{"formula": "ZrSn2S4Se2", "sg": "P3m1", "xc": "rVV10", "remark": "without LO-TO splitting", "highest-frequency Γ mode without LO–TO splitting [cm^-1]": 321}
{"formula": "Sc₂Co₂MnFeGe₄", "sg": "C222", "xc": "GGA-PBEsol", "remark": "not the ground state", "N(E) within ~0.4 eV of EF [states/eV per atom]": 0.788, "spin polarization near the Fermi level [%]": -14.96, "Voigt–Reuss–Hill shear modulus [GPa]": 59.72, "E_VRH [GPa]": 157.4, "highest Gamma-point phonon wavenumber of the calculated cell [cm^-1]": 354.2, "maximum local spin moment [μB]": 2.214}
{"formula": "HfNb₂Mo₃", "sg": "Amm2", "case": "lattice parameters set to TiNb₂Mo₃ values", "xc": "HSE", "computed energy gap [eV]": 0.00}
{"formula": "CaAg", "sg": "Cmcm", "xc": "HSE", "lowest optical phonon frequency at Γ (imaginary shown as negative) [cm^-1]": 74.93}
{"formula": "Sc₂HfCu", "sg": "P4/mmm", "xc": "GGA-PBEsol", "Debye temperature from elastic wave velocities [K]": 306.8}
{"formula": "Ir₄NiSi₂", "sg": "R-3m", "xc": "PET-OMAD-S (machine-learned potential)", "remark": "without LO-TO splitting", "highest-frequency Γ mode without LO–TO splitting [cm^-1]": 349}
{"formula": "Ti₂AlAg", "sg": "P4/mmm", "xc": "N12", "N(E) within ~0.2 eV of EF [states/eV per atom]": 1.268, "mean carrier speed at the Fermi energy [10⁵ m/s]": 2.844, "single-crystal elastic constant C11 [GPa]": 136.9, "single-crystal elastic constant C12 [GPa]": 92.69, "single-crystal elastic constant C13 [GPa]": 107.9, "single-crystal elastic constant C33 [GPa]": 154.9}
{"formula": "Ni6In5Sn", "sg": "R32", "xc": "HSE", "cell volume per atom [Å³ per atom]": 17.3}
{"formula": "NaAgCdGeSe₄", "sg": "I-4", "case": "under uniaxial strain of +0.5% in the [100] direction", "xc": "GGA-PBEsol", "cell volume per atom [Å³ per atom]": 26.8}
{"formula": "MoN2", "sg": "P63/mmc", "case": "+2.4% uniaxial strain along [11-20]", "xc": "r²SCAN+rVV10", "cell volume per atom [Å³ per atom]": 9.5}
{"formula": "cinnabar (HgS)", "sg": "P3₂21", "case": "[0001], [1-100] shear strain component = +1.5%", "xc": "r²SCAN+D3(BJ)", "E_strain [meV per atom]": 0.321, "shearing stress [GPa]": 0.287}
{"formula": "LiInS₂", "sg": "I4₁/amd", "xc": "SevenNet-l3i5 (machine-learned potential)", "remark": "without LO-TO splitting", "highest-frequency Γ mode without LO–TO splitting [cm^-1]": 284, "observed": "LiInS2 (Pna21): highest zone-centre phonon 400 cm⁻¹ (at room temperature, by infrared reflectivity, on a single crystal)"}
{"formula": "Pd₄AuSn", "sg": "C2/m", "case": "under uniaxial strain of -0.75% in the [001] direction", "xc": "r²SCAN+SOC", "cell volume per atom [Å³ per atom]": 16.0}
{"formula": "K₂TlInO₄", "sg": "P2/m", "xc": "GGA-PBEsol", "remark": "doubtful", "hole effective mass (harmonic mean over directions) [m_e]": 1.333}
{"formula": "MgSnP₂O₈", "sg": "C2/m", "case": "ε_biax = -1.5% in the (100) plane, all other strains zero", "xc": "r²SCAN+D3(BJ)", "computed direct gap Eg,dir [eV]": 3.937}
{"formula": "La₂Ru₂GeSi", "sg": "P4mm", "case": "P = 2 GPa", "xc": "GGA-PBEsol", "cell volume per atom [Å³ per atom]": 20.6}
{"formula": "CrNi5", "sg": "F-43m", "xc": "rMS-RPBEl", "remark": "not the ground state", "cell volume per atom [Å³ per atom]": 11.6}
{"formula": "Ta₂Pt₃", "sg": "I4/mmm", "xc": "HSE", "remark": "without LO-TO splitting", "highest-frequency Γ mode without LO–TO splitting [cm^-1]": 197}
{"formula": "NiCoGe4", "sg": "Cmmm", "xc": "GGA-PBEsol", "cell volume per atom [Å³ per atom]": 16.5}
{"formula": "Na₂Mg₂PAs", "sg": "P4mm", "xc": "LAK", "remark": "doubtful: the cell isn't fully relaxed", "hole effective mass (harmonic mean over directions) [m_e]": 0.472}
{"formula": "L12 Ni₃Ga", "xc": "PBEsol+DMFT", "largest screened d-shell local moment in the paramagnetic phase [μB]": 0.166, "largest instantaneous d-electron local moment [μB]": 1.012, "quasiparticle mass enhancement 1/Z": 1.721}
{"formula": "BaY₂O₄", "sg": "Fd-3m", "xc": "SevenNet-l3i5 (machine-learned potential)", "lowest optical phonon frequency at Γ (imaginary shown as negative) [cm^-1]": 103.0}
{"formula": "V₃MoRu₂", "sg": "P4/mmm", "xc": "PET-OMAD-S (machine-learned potential)", "lowest optical phonon frequency at Γ (imaginary shown as negative) [cm^-1]": 110.5}
{"formula": "CaLaPdZn₂", "sg": "Imm2", "case": "ε_biax = +2.4% in the (100) plane, all other strains zero", "xc": "MGGAC", "N(E) within ~0.2 eV of EF [states/eV per atom]": 0.708}